Simulation summary

Within r2SCAN, V2Zr3Ge3 (P63/mcm) is found to have a V/N of 17.5 Å^3/atom.

CoW2B2 (Immm) was studied in PBEsol, where its V/N equals 10.1 Å^3/atom. Experiment gives it a volume of 10.26 Å³/atom (diffraction).

MoO2 (Pnma) was studied in r²SCAN+U, where its V/N equals 11.9 Å^3/atom. Experimentally, MoO2 (P21/c) has a volume of 10.83 Å³/atom (diffraction).

Within r2SCAN, MnFe3Co4 (Im-3m) is found to have a V/N of 11.5 Å^3/atom.